DFT results

Within GGA-PBE, CaF2 (Fm-3m) ((111) plane strained biaxially by -0.5%) is found to have a hole mass (harmonic mean over directions) of 1.842 m_e, an energy relative to the unstrained cell of 0.267 meV/atom and a mean in-plane stress, positive in tension of -0.615 GPa.
Within r²SCAN+rVV10, Ge2SSe (Pmc21) (remark: doubtful: it includes the strain energy of another functional's geometry) is found to have a formation energy of -0.26 eV/atom.
As measured, HfO2 (P21/c) has a band gap of 5.9 eV. monoclinic HfO2 was studied in HSE06@PBE, where its calculated band gap equals 5.90 eV.
Within MACE-MPA-0 (machine-learned potential), elpasolite-type Cs2AgInF6 is found to have a volume of 19.9 Å³/atom.
zinc-blende AlP (F-43m) ((001) plane strained biaxially by +1%) was studied in GGA-PBEsol, where its volume equals 20.6 Å³/atom.
InGaO3 (Cm) ([001] axis strained by +3%, remaining dimensions unchanged) was studied in LDA, where its mean electron effective mass equals 0.17 m_e.
Within r²SCAN+D3(BJ), Li2NaAs (Fm-3m) is found to have a formation energy of -0.75 eV/atom.
AgCuSn2 (P3m1) (with the lattice vectors of AgCuAl2) was studied in r²SCAN, where its density of states within about 0.2 eV of the Fermi level equals 0.345 states/eV per atom and its mean Fermi velocity equals 9.927 10⁵ m/s.
body-centered tetragonal Sn (I4/mmm) was studied in MACE-MPA-0 (machine-learned potential), where its energy relative to the β-tin structure equals 33.41 meV/atom.
In the lab, unstrained WO3 (P21/c) shows a volume of 13.22 Å³/atom (diffraction). WO3 (Pm-3m) ((110) plane strained biaxially by -0.75%) was studied in SevenNet-0 (machine-learned potential), where its volume equals 14.3 Å³/atom.
Ni3Pd (Fm-3m) (pressure: 2 GPa) was studied in GGA-PBE, where its density of states within about 0.2 eV of the Fermi level equals 1.528 states/eV per atom, its spin polarisation near the Fermi level equals -65.97 % and its largest spin moment on one atom equals 0.661 μB.
Experiment gives unstrained MgSiN2 (wurtzite-type superstructure, orthorhombic, Pna21) a band gap of 5.6 eV (powder, X-ray absorption and emission spectroscopy). Within GGA-PBE, MgSiN2 (R3m) ((0001) plane strained biaxially by +3%) is found to have a calculated band gap of 1.12 eV.
Experiment gives unstrained MgBr2 (P-3m1) a band gap of 8.2 eV. MgBr2 (Cmcm) (with the lattice vectors of MgCl2) was studied in GGA-PBEsol, where its calculated smallest direct gap equals 3.313 eV.
Within PET-MAD-S 1.6 (machine-learned potential), MoSiC2 (P3m1) is found to have an elastic constant C44 of 50.24 GPa, a Poisson's ratio (Hill average) of 0.325, a longitudinal speed of sound in a polycrystal of 7.807 km/s, a transverse speed of sound in a polycrystal of 3.976 km/s and an elastic Debye temperature of 588.1 K.
HfNb (Cm) was studied in PET-MAD-S 1.6 (machine-learned potential), where its shear modulus (Hill average) equals 28.75 GPa and its Young's modulus (Hill average) equals 78.97 GPa.
Al2Ga2P3As (Pm) was studied in GLLB-SC (remark: doubtful), where its mean electron effective mass equals 0.31 m_e.